AgAuCd2 (Fm-3m): theory against experiment

### Volume
| source | value | notes |
|---|---|---|
| r2SCAN+SOC | 18.62 Å³/atom | calculated |
| MACE-MPA-0 (machine-learned potential) | 19.33 Å³/atom | calculated |
| LDA | 17.48 Å³/atom | calculated |
| PET-OMAD-S (machine-learned potential) | 18.15 Å³/atom | calculated |
| LDA+SOC | 17.58 Å³/atom | calculated |
| PBE | 19.37 Å³/atom | calculated |
| PBEsol | 18.2 Å³/atom | calculated |
| r2SCAN | 18.72 Å³/atom | calculated |
| vdW-DF-cx | 18.36 Å³/atom | calculated |
| optB88-vdW | 19.53 Å³/atom | calculated |
| r2SCAN+D3(BJ) | 18.32 Å³/atom | calculated |
| r2SCAN+rVV10 | 18.53 Å³/atom | calculated |
| PBE+D3(BJ) | 18.37 Å³/atom | calculated |
| PET-OMat-S (machine-learned potential) | 19.48 Å³/atom | calculated |
| measured | 18.35 Å³/atom | diffraction |

### Lattice constant a
| source | value | notes |
|---|---|---|
| LDA | 6.539 Å | calculated |
| PBEsol | 6.629 Å | calculated |
| r2SCAN | 6.689 Å | calculated |
| PBE | 6.772 Å | calculated |
| measured | 6.646 Å | diffraction |